{"compound": "SiGe5C6", "space_group": "P31m", "method": "AM05", "calculated widest gap near the Fermi level [eV]": 2.281, "calculated gap between filled and empty levels [eV]": 2.281}
{"compound": "B1 ZnO", "system": "(001) surface plane, 6.4 Å thick", "method": "PBEsol", "electron affinity [eV]": 4.4, "measured": "ZnO (hexagonal, P63mc): electron affinity 4.57 eV"}
{"compound": "zircon-type BTaO4", "system": "W incorporated on the Ta sublattice (W_Ta), 1 in every 6 substituted", "method": "PBEsol", "remark": "doubtful", "largest spin moment on one atom [μB]": 0.690}
{"compound": "Bi2Se3", "space_group": "C2/m", "method": "PBE+D3(BJ)", "lattice constant a [Å]": 7.178, "lattice constant b [Å]": 4.143, "lattice constant c [Å]": 9.787, "density [g/cm³]": 7.704, "mean distance to the nearest neighbour [Å]": 2.904, "mean distance from Se to its 3 nearest neighbours [Å]": 2.931, "measured": "Bi2Se3 (R-3m): density 7.27 g/cm³ (solid at its melting point)"}
{"compound": "ZnBa2O3", "space_group": "No. 15", "system": "(001) surface plane, 18.7 Å thick", "method": "HSE06@PBE", "ionization potential [eV]": 5.4}
{"compound": "GeSiS4", "space_group": "I-4", "system": "As substituting for S, 1 in 20", "method": "PBEsol", "lattice constant a [Å]": 5.501, "lattice constant c [Å]": 8.948, "mean distance from the doped site to its 2 nearest neighbours [Å]": 2.396, "change in volume per atom [%]": -0.035}
{"compound": "MgSn2O3", "space_group": "P21/m", "system": "(010) surface, 8.0 Å film", "method": "PBE0@PBE", "calculated smallest direct gap [eV]": 3.167}
{"compound": "SnHfSrBaO6", "space_group": "No. 82", "method": "PBEsol", "remark": "doubtful", "hole mass (harmonic mean over directions) [m_e]": 1.418}
{"compound": "GaSe", "space_group": "No. 187", "system": "atomically thin sheet, 3 ML", "method": "HSE06@PBE", "electron affinity [eV]": 3.7, "measured": "GaSe (phase not stated): electron affinity 3.35 eV"}
{"compound": "In3NAs2", "space_group": "No. 156", "system": "O incorporated on the N sublattice (O_N), 1 in every 4 substituted", "method": "SevenNet-l3i5 (machine-learned potential)", "substitution energy [eV]": -3.1}
{"compound": "α-KHF2", "method": "r²SCAN", "volume [Å³ per atom]": 13, "measured": "volume 13.68 Å³/atom (diffraction)"}
{"compound": "WSSe", "system": "neutral Se vacancy (V_Se) (site 3 of 3) in a sheet, 27-atom host supercell", "method": "HSE06@PBE", "remark": "doubtful", "electron affinity [eV]": 4.0}
{"compound": "B2TaNbO8", "space_group": "No. 119", "method": "PBE", "calculated widest gap near the Fermi level [eV]": 2.907, "calculated gap between filled and empty levels [eV]": 2.907}
{"compound": "Cu2BaAs2", "space_group": "No. 139", "method": "r²SCAN", "volume [Å³ per atom]": 21}
{"compound": "orthorhombic RuB2", "system": "neutral Ru vacancy (V_Ru), 24-atom cell, B-rich growth conditions", "method": "r²SCAN", "formation energy [eV]": 3.3}
{"compound": "Cu2SrO2", "space_group": "No. 70", "system": "N incorporated on the O sublattice (N_O), 1 in every 12 substituted", "method": "PBE", "calculated widest gap near the Fermi level [eV]": 1.534, "calculated gap between filled and empty levels [eV]": 0.019, "measured": "undoped Cu2SrO2 (phase not stated): band gap 3.3 eV (direct)"}
{"compound": "FePS3", "space_group": "No. 12", "system": "Cl incorporated on the S sublattice (Cl_S) (site 1 of 2), Cl doping level: 5.56%", "method": "rev-vdW-DF2", "remark": "doubtful: the moment doesn't fit the electron count, so bands are partly filled on this k-mesh", "net spin moment of the cell [μB]": 22.78, "largest spin moment on one atom [μB]": 3.252}
{"compound": "GaTlTeS", "space_group": "No. 160", "system": "atomically thin sheet, 2 ML", "method": "r2SCAN+SOC", "density of states at the Fermi level [states/eV per atom]": 0.154}
{"compound": "Bi3SbSe6", "system": "atomically thin sheet", "method": "SCAN", "electron affinity [eV]": 5.0}
{"compound": "FeCoPd", "space_group": "I4mm", "system": "(100) surface, 7.0 Å film", "method": "PBE", "surface energy [J/m²]": 1.9}
{"compound": "TiHf2N3", "space_group": "No. 71", "system": "(001) surface plane, 14.0 Å thick", "method": "rev-vdW-DF2", "remark": "doubtful: it includes the strain energy of another functional's geometry", "surface energy [J/m²]": 3.2}
{"compound": "monoclinic HfO2", "space_group": "P21/c", "system": "(010) surface, 7.7 Å film", "method": "PET-MAD-S 1.6 (machine-learned potential)", "surface energy [J/m²]": 2.8}
{"compound": "Cd2SSe", "space_group": "R3m", "system": "Sb substituting for Se, 14.3% Sb", "method": "PBEsol", "remark": "doubtful: the moment doesn't fit the electron count, so bands are partly filled on this k-mesh", "net spin moment of the cell [μB]": 0.779, "largest spin moment on one atom [μB]": 0.137}
{"compound": "NbTa", "space_group": "No. 65", "system": "(010) surface plane, 13.9 Å thick", "method": "SevenNet-0 (machine-learned potential)", "surface energy [J/m²]": 2.3}
{"compound": "LiScO2", "space_group": "I41/amd", "system": "neutral Sc vacancy, 32-atom cell", "method": "PBEsol", "remark": "doubtful: the moment doesn't fit the electron count, so bands are partly filled on this k-mesh", "net spin moment of the cell [μB]": 2.749, "largest spin moment on one atom [μB]": 0.340}
{"compound": "Sc4InN5", "space_group": "Immm", "system": "(010) surface, 4.6 Å film", "method": "PBE", "ionization potential [eV]": 3.9}
{"compound": "hexagonal CrSi2", "system": "Re incorporated on the Cr sublattice (Re_Cr), 1 in every 9 substituted", "method": "mBJ", "calculated widest gap near the Fermi level [eV]": 0.298, "calculated gap between filled and empty levels [eV]": 0.000, "measured": "undoped CrSi2 (C40, P6222): band gap 0.35 eV (thermal gap, resistivity and Hall effect)"}
{"compound": "CuSe2", "space_group": "No. 58", "system": "(001) surface plane, 9.5 Å thick", "method": "PBE", "mean distance to the nearest neighbour [Å]": 2.410, "distance between the film's outermost nuclei [Å]": 7.688, "shortest distance between two atoms [Å]": 2.371}
{"compound": "GaIn5As3Sb3", "space_group": "No. 6", "method": "PET-MAD-S 1.6 (machine-learned potential)", "bulk modulus [GPa]": 50}
{"compound": "SiC3", "space_group": "No. 115", "method": "MACE-MPA-0 (machine-learned potential)", "remark": "doubtful: the cell and its end members may not have kept one structure", "energy of mixing from C and Si in the Fd-3m structure [meV/atom]": 428.4}
{"compound": "Zr2Hf3N5", "space_group": "No. 12", "method": "PET-MAD-S 1.6 (machine-learned potential)", "volume [Å³ per atom]": 12}
{"compound": "W2MoS4Se2", "system": "P substituting for Se (next to 2 Mo and 1 W) in a sheet, 1 in 6", "method": "PBEsol", "substitution energy [eV]": 1.5}